{"formula": "ZnBeO₂", "sg": "Pmc2₁", "xc": "r²SCAN", "density [g/cm³]": 4.87, "cohesive energy [eV/atom]": 4.98}
{"formula": "In2Ga2V2O11", "sg": "P321", "xc": "r2SCAN+rVV10", "volume [Å³/atom]": 13}
{"formula": "Mg₂CdS₃", "sg": "P3̄m1", "xc": "r²SCAN", "net moment [μB/atom]": 0.0}
{"formula": "Ba2MnCu2", "sg": "P3m1", "xc": "r2SCAN+rVV10", "energy of formation [eV/atom]": 0.1}
{"formula": "Fe₃Au₂", "sg": "I4/mmm", "xc": "r²SCAN", "bulk modulus [GPa]": 162}
{"formula": "Hf₂RuSb₂", "sg": "P4̄m2", "xc": "r²SCAN", "bulk modulus [GPa]": 114}
{"formula": "RhIr₈HgAl₈", "sg": "P4/nmm", "xc": "r²SCAN", "density [g/cm³]": 13.66, "energy above competing phases [meV/atom]": 22, "cohesive energy [eV/atom]": 6.00, "states at Fermi level [per eV per atom]": 0.19}
{"formula": "GaAl₂N₃", "sg": "I4̄m2", "xc": "HSE", "calculated band gap [eV]": 4.5, "lab value": "GaAl2N3 (alloy, P63mc): band gap 4.87 eV (film, optical transmittance and reflectance)"}
{"formula": "NbGe", "sg": "P213", "case": "interstitial O", "xc": "r²SCAN", "binding energy of one added O atom [eV]": 1.99, "volume that one added O atom takes up [Å³]": 9.0, "change of the cell's net moment with one O atom added [μB]": 0.00}
{"formula": "Fe₂PdAu", "sg": "Pmma", "xc": "r²SCAN", "largest atomic moment [μB]": 3.13, "magnetisation [T]": 1.30, "size of the spin polarisation at Fermi level [%]": 60, "lead of parallel spins over the best other order [meV per magnetic atom]": 5}
{"formula": "KAg₂VO₄", "sg": "I4/mcm", "xc": "r2SCAN+rVV10", "mean electron mass [m_e]": 2.81}
{"formula": "NiInHfTe₂", "sg": "Pmna", "xc": "r²SCAN", "net moment [μB/atom]": 0.0}
{"formula": "MoAs₂Se", "sg": "P1̄", "xc": "r²SCAN", "volume [Å³/atom]": 21}
{"formula": "LuUO₄", "sg": "P4/mmm", "xc": "r²SCAN", "shear modulus [GPa]": 88, "Young's modulus [GPa]": 231}
{"formula": "(202̄1)-oriented Ni₉Ir₂Zn surface", "sg": "P3̄m1", "xc": "r²SCAN", "surface energy [J/m2]": 2.0}
{"formula": "InAl4N5", "sg": "I-4", "xc": "r2SCANh", "net moment [μB/atom]": 0.0}